In the lab, unstrained ZnS (2H, P63mc) shows a band gap of 3.91 eV (2 K, gap at Gamma). Within HSE06, hexagonal zinc(II) sulfide ((10-10) plane strained biaxially by +1%) is found to have a calculated band gap of 3.3 eV. Mg3STe2 (space group P-3m1) ((10-10) plane strained biaxially by -1%) was studied in mTASK, where its calculated band gap equals 2.4 eV. BaHfP2O8 (space group P-3m1) was studied in HSE06, where its calculated band gap equals 6.3 eV. ZrIr2In (space group Fm-3m) was studied in HSE06, where its calculated band gap equals 0.0 eV. Within rVV10, 3R-molybdenum(IV) sulfide (space group R3m) (-2% uniaxial strain parallel to [1-100]) is found to have a calculated band gap of 0.9 eV. PtSeSO8 (space group Cm) was studied in HSE06+D3, where its calculated band gap equals 3.6 eV. ZrV2C2 (space group Immm) (on the lattice of ZrTa2C2) was studied in HSE06, where its calculated band gap equals 0.0 eV. Si2SeS3 (space group P21) was studied in HSE06+D3, where its calculated band gap equals 4.0 eV. Sc4InAl3N8 (space group R3m) was studied in HSE06, where its calculated band gap equals 1.4 eV. Ca10CuAg (space group I4/mmm) (+2.4% (110) biaxial strain, out-of-plane dimension fixed) was studied in HSE06, where its calculated band gap equals 0.0 eV. When Mg0.4Cd0.6Te (alloy, F-43m) is measured, the band gap is 2.35 eV (film, 5 K). Within rVV10, ordered Mg0.4Cd0.6Te (space group R3m) is found to have a calculated band gap of 0.9 eV. Within HSE06, CsRbTe (space group F-43m) is found to have a calculated band gap of 2.6 eV. Within r2SCANh, ordered Cd0.5Hg0.5S (space group R3m) is found to have a calculated band gap of 1.1 eV. Sc3InAl2N6 (space group Pmmm) was studied in r2SCAN, where its calculated band gap equals 1.2 eV. Within PBEsol, Mg3Pd2Cu (space group P4/mmm) is found to have a calculated band gap of 0.0 eV. Within TASK, Li2ScRhO4 (space group P2/m) is found to have a calculated band gap of 2.0 eV.